First-principles data

N2 Na1 Ta1 (#166) by HSE06 => calculated E_gap 2.25 eV
Lu2 O5 Zr1 (#12) by HSE06 => calculated E_gap 5.21 eV
Mo2Se3S (P3m1) by HSE06 => calculated E_gap 1.22 eV
SnSeS (P21/c) by DD-r2SCANH with spin-orbit coupling => calculated E_gap 2.80 eV; vs experiment: SnSeS (alloy, P-3m1): band gap = 1.59 eV (nanostructure, diffuse reflectance)
double perovskite Ba2ZnMoO6 by DD-RSH-CAM with spin-orbit coupling => calculated E_gap 4.51 eV
B6 O18 Sc1 Sr6 Y1 (#148) by HSE06 => calculated E_gap 6.55 eV
tetraarsenic trisulfide (#62) by HSE06+D3 => calculated E_gap 2.50 eV
Ge1 Li2 Te4 Tl2 (#21) by DD-RSH-CAM with spin-orbit coupling => calculated E_gap 1.14 eV